First-principles data

FeSi in Fm-3m; GGA-PBEsol (remark: not the ground state); density of states within about 0.2 eV of the Fermi level 1.469 states/eV per atom; mean Fermi velocity 2.516 10⁵ m/s; spin polarisation near the Fermi level -62.07 %; largest spin moment on one atom 1.349 μB
rammelsbergite (NiAs₂) in Pnnm, #58, biaxial ε∥ = +0.8%, (001) plane; rev-vdW-DF2; density of states within about 0.2 eV of the Fermi level 0.425 states/eV per atom; energy relative to the unstrained cell 1.268 meV/atom; mean in-plane stress, positive in tension 1.457 GPa
MnP-type NiSi in Pnma, -2.4% biaxial strain in the (010) plane; DFT-LDA; calculated band gap 0.0 eV [observed: unstrained NiSi (Pnma): band gap 0 eV (a metal, no gap)]
hexagonal GaAuMg in P6̄2m, #189, biaxial ε∥ = +1%, (112̄0) plane; DFT-LDA; density of states within about 0.2 eV of the Fermi level 0.303 states/eV per atom
diamond cubic Si in Fd3̄m, #227; HSE; calculated band gap 1.3 eV [observed: band gap 1.12 eV (diamond cubic, 300 K, absorptance spectroscopy with Tauc analysis)]
tetragonal SnZrS₄ in P4̄m2, #115; PET-OMat-S (machine-learned potential); volume 22 Å³ per atom
tetragonal Ti₅C₂N₃ in I4/mmm, #139, uniaxial strain ε = +1.5% along [001]; GGA-PBE; calculated band gap 0.0 eV
monoclinic Zr₂SeTe₃ in Pm, #6; DFT-LDA; volume 27 Å³ per atom
orthorhombic AgInO in Cmme, #67, at a pressure of 15 GPa; PET-OMat-S (machine-learned potential) (remark: doubtful: it relaxed to a cell whose proportions differ from the given one's by over 8%); volume 15 Å³ per atom
SrMgHfPbO6 in Pmm2; GGA-PBE; mean electron effective mass 0.45 electron masses
rhombohedral Sb₂S₃ in R3̄m, #166, biaxial ε∥ = -0.5%, (0001) plane; PBE+D3(BJ); volume 23 Å³ per atom [observed: unstrained Sb2S3 (Pnma): volume 24.37 Å³/atom (diffraction)]
Al3As2Sb in P3m1, -4.5% biaxial strain in the (11-20) plane; GGA-PBE; strain normal to the (11-20) plane 3.244 %